Calculated properties

Crystal	Space group	measured	Theory	V/N [Å³ per atom]
SrCu2SiSe4	I222	-	r2SCAN meta-GGA	23.6
FePd6	R-3m	-	r2SCAN meta-GGA	14.8
LiTi2S4	C2/m	-	r2SCAN meta-GGA	18.0
RbK2TbV2O8	P-3m1	volume 17.04 Å³/atom (diffraction)	r2SCAN meta-GGA	16.7
K2CaP2O6	C2/m	-	r2SCAN meta-GGA	14.8
Al2Se	P-3m1	-	r2SCAN+rVV10	19.3
HfNbTe4	P-3m1	-	optB86b-vdW	27.8
BaAg4Te3	Cmcm	-	r2SCAN+rVV10	27.7
TlMnCl3	Pnma	-	r2SCAN meta-GGA	24.9
LiSrBi	Pnma	-	r2SCAN meta-GGA	29.0
RuSbO4	I41md	-	r2SCAN meta-GGA	11.3
Ti2GeH	P63/mmc	-	r2SCAN meta-GGA	12.6
YCrO4F	C2/m	-	r2SCAN+U	14.9
ZnAl2SnP4	I-42m	-	r2SCAN meta-GGA	21.5
BaMn2O(AsO4)2	C2	-	r2SCAN+U	14.6
BiTi2O2	I4/mmm	-	r2SCAN meta-GGA	14.8